DFT results

Formula	Space group	System	Functional	Remark	Calculated electronic band gap [eV]	measured
orthorhombic ordered W₀.₅Mo₀.₅O₃	Amm2	-	GGA-PBE	-	1.42	-
trigonal Bi₂Se	P3̄m1	+1% biaxial strain in the (0001) plane, other dimensions held	r2SCAN+D3(BJ)	-	0.00	-
tetragonal Sn₂GeO₂	I4̄m2	-	DFT-LDA	-	0.00	-
Lu2Si2O7	C2/m	-	SCAN	-	5.16	optical gap = 7.15 eV (10 K, exciton peak in synchrotron VUV luminescence excitation)
orthorhombic BaCaHfZrO₆	Pmmm	-	GGA-PBEsol	-	3.33	-
orthorhombic Ti₂OTeCl₂	Pmm2	-	LDA+U	-	0.00	-
gamma-cuprous iodide	-	-	HSE	-	2.69	band gap = 3.12 eV (γ, zincblende, 0 K, direct)
CdZrO3	R3c	+1.5% uniaxial strain along [1-100]	HSE06@PBE	-	4.11	-
cubic strontium titanium oxide	-	+1.2% uniaxial strain along [111]	PBE+U	-	1.98	unstrained SrTiO3 (perovskite, Pm-3m): band gap = 3.25 eV (ellipsometry)
orthorhombic ordered Mg₀.₂₅Zn₀.₇₅O	Amm2	-2.4% uniaxial strain along [010]	GGA-PBEsol	-	1.10	Mg0.25Zn0.75O (alloy, P63mc): band gap = 3.83 eV (film, optical absorption)
OsSb2	Pnnm	-	GW (G₀W₀@LDA)	-	0.75	band gap = 0.2 eV
GaAlN2	Pmn21	+1.2% uniaxial strain along [100]	HSE06@PBE	-	4.05	-
orthorhombic ordered ZnS₀.₅Se₀.₅	Amm2	-	r2SCAN+rVV10	doubtful: the gap is so narrow that the bands may be crossed or inverted	0.09	-
tetragonal Pb₂TiSnO₆	P4/mmm	on the lattice of Ca2TiSnO6	HSE	-	3.05	-
trigonal ordered Ge₀.₅Si₀.₅C	P3m1	+2% biaxial strain in the (0001) plane, other dimensions held	DFT-LDA	-	1.63	-
hexagonal YPO4	P6222	-	PBE0	-	8.07	YPO4 (I41/amd): band gap = 8.1 eV
monoclinic TaNbO₅	Pm	-	GW (G₀W₀@PBE)	-	2.95	-
hexagonal silicon dioxide	P6₂22	+3% biaxial strain in the (10-10) plane	GGA-PBEsol	-	5.19	unstrained SiO2 (hexagonal, P3121): band gap = 8.9 eV (direct)
orthorhombic ordered AlP₀.₂₅As₀.₇₅	Amm2	-	PBE0@PBE	-	2.59	-
monoclinic Sn₂PtS₃Se₃	Cm	-	HSE06@PBE	-	1.61	-
ZnAl2P2I2	C2	-	HSE06@PBE	-	1.78	-
tetragonal hafnium dioxide	-	-1.6% biaxial strain in the (001) plane	GGA-PBEsol	-	4.54	unstrained HfO2 (monoclinic, P21/c): band gap = 5.7 eV
orthorhombic lead hafnium oxide	Pnma	-	HSE06@PBE	-	3.73	PbHfO3 (perovskite, Pbam): band gap = 3.4 eV (optical measurement)
tetragonal manganese(IV) oxide	P4₂nm	at 8 GPa	r²SCAN	-	1.22	MnO2 (P42/mnm) at ambient pressure: band gap = 0.26 eV (powder)